Task: estimate the PBE0@PBE result for monoclinic indium gallium aluminum nitride (InGaAlN<sub>3</sub>) in Cm, No. 8 (biaxial ε<sub>∥</sub> = -1.5%, (001) plane).
Answer: calculated band gap 3.2 eV

Q: What does HSE06 hybrid DFT give for trigonal In<sub>3</sub>PSb<sub>2</sub> in P3m1, No. 156?
A: The calculated band gap is 0.0 eV.

Q: What does HSE06 hybrid DFT give for orthorhombic scandium indium aluminum nitride (Sc<sub>3</sub>InAl<sub>2</sub>N<sub>6</sub>) in Amm2, No. 38?
A: The calculated band gap is 2.5 eV.

Task: estimate the r2SCAN meta-GGA result for LaO in Fm-3m.
Answer: calculated band gap 0.0 eV
In experiments on it, the band gap is 0 eV (NaCl type, metallic, no gap).

Q: What does TPSS give for orthorhombic HfSiO<sub>4</sub> in Cmmm, No. 65 (at 3 gigapascals)?
A: The calculated band gap is 2.1 eV.
Measurements on HfSiO4 (amorphous) at ambient pressure find a band gap of 6.0 eV.

Q: What does r2SCAN meta-GGA give for trigonal MgSiP<sub>2</sub> in P3m1, No. 156 (remark: doubtful: the gap is so narrow that the bands may be crossed or inverted)?
A: The calculated band gap is 0.1 eV.
Experimentally, MgSiP2 (chalcopyrite, I-42d) has a band gap of 2.34 eV (UV-vis-NIR transmittance).

Q: What does DFT (PBEsol) give for hexagonal silver antimonide (Ag<sub>3</sub>Sb) in P6<sub>3</sub>/mmc, No. 194?
A: The calculated band gap is 0.0 eV.
Experiment gives Ag3Sb (phase not stated) a band gap of 0 eV (metallic, no gap).

Task: estimate the GLLB-SC result for a 2D sheet of zirconium bromide (ZrBr<sub>2</sub>).
Answer: calculated band gap 1.1 eV

Q: What does HSEsol give for Pr3InO in Pm-3m?
A: The calculated band gap is 0.0 eV.

Task: estimate the revPBE+D3(BJ) result for rhombohedral silver gallium tin oxide (AgGaSn<sub>2</sub>O<sub>6</sub>) in R3, No. 146.
Answer: calculated band gap 0.0 eV

Q: What does DFT (PBEsol) give for hexagonal hafnium cobalt germanide (HfCo<sub>6</sub>Ge<sub>6</sub>) in P6/mmm, No. 191?
A: The calculated band gap is 0.0 eV.

Task: estimate the HSE06@PBE result for α-Ga<sub>4</sub>GeO<sub>8</sub> (+6.75% shear, axes [010] and [001]).
Answer: calculated band gap 4.1 eV

Task: estimate the DFT (PBE) result for tetragonal Au<sub>3</sub>AsSe<sub>4</sub> in I-42m, No. 121.
Answer: calculated band gap 0.0 eV

Task: estimate the GW (G₀W₀@PBE) result for galena (PbS) (+2.25% biaxial strain parallel to (001), zero out-of-plane strain).
Answer: calculated band gap 0.9 eV
Experimentally, unstrained PbS (Fm-3m) has a band gap of 0.41 eV (bulk).

Task: estimate the HSE06 hybrid DFT result for BaLa2ZrO6 in P21/c (-3% uniaxial strain along [010]).
Answer: calculated band gap 3.8 eV

Q: What does DFT (PBE) give for a 2D sheet of ordered Mo<sub>0.75</sub>W<sub>0.25</sub>S<sub>2</sub> (biaxial in-plane strain ε = +0.8%)?
A: The calculated band gap is 1.5 eV.

Task: estimate the PBE0@PBE result for CsLuF4 in R-3m (on the lattice of RbLuF4).
Answer: calculated band gap 10.2 eV

Task: estimate the DFT (PBEsol) result for Y5InN6 in P2/m.
Answer: calculated band gap 0.6 eV

Q: What does MS2 give for tetragonal sodium lithium gallium telluride (NaLiGa<sub>2</sub>Te<sub>4</sub>) in P-42<sub>1</sub>m, No. 113?
A: The calculated band gap is 0.0 eV.

Q: What does B3LYP give for Sb2SSeTe in R3m, rhombohedral (+1.5% isotropic strain within the (0001) plane) (remark: doubtful: the step to a band edge, which was taken from another method's bands, may not hold here)?
A: The calculated band gap is 0.9 eV.

Q: What does DFT (PBE) give for monoclinic ordered Ge<sub>0.5</sub>Si<sub>0.5</sub>O<sub>2</sub> in P2<sub>1</sub>, No. 4 (biaxial ε<sub>∥</sub> = -2.4%, (100) plane)?
A: The calculated band gap is 3.9 eV.

Q: What does DFT-LDA give for B2 AuCs?
A: The calculated band gap is 0.9 eV.
In the lab, it shows an optical gap of 2.6 eV (optical absorption).

Q: What does revPBE give for orthorhombic SnGe<sub>2</sub>SeTe<sub>2</sub> in Imm2, No. 44 (+3.6% biaxial strain parallel to (001), zero out-of-plane strain)?
A: The calculated band gap is 0.2 eV.

Q: What does HSE06@PBE give for trigonal yttrium lutetium oxide (YLuO<sub>3</sub>) in P3m1, No. 156?
A: The calculated band gap is 5.8 eV.